DFT results

* Cd₂STe (P3m1): HSEsol computed E_g 0.81 eV
* MnFeP2Te6 (R3): r2SCAN+rVV10 computed E_g 0.00 eV
* PtRu₃(100) slab (Imm2), 8.1 Å slab: DFT-LDA computed E_g 0.00 eV
* β-NaS: HSE computed E_g 2.43 eV
* α-GeSe (Pnma), 2D form, number of layers: 1: GGA-PBE computed E_g 1.11 eV; vs observed: GeSe (Pnma): band gap 1.26 eV (nanostructure, 4 layers, diffuse reflectance)
* Al₂Y₃(100) slab (P4₂/mnm), 8.2 Å slab: r²SCAN computed E_g 0.00 eV
* LaSi₂TaO₈(100) slab (I-4m2), 3.4 Å slab: HSE06@PBE computed E_g 3.78 eV
* LiZnP (F-43m): HSE06@PBE computed E_g 1.98 eV; vs observed: band gap 2.04 eV (direct)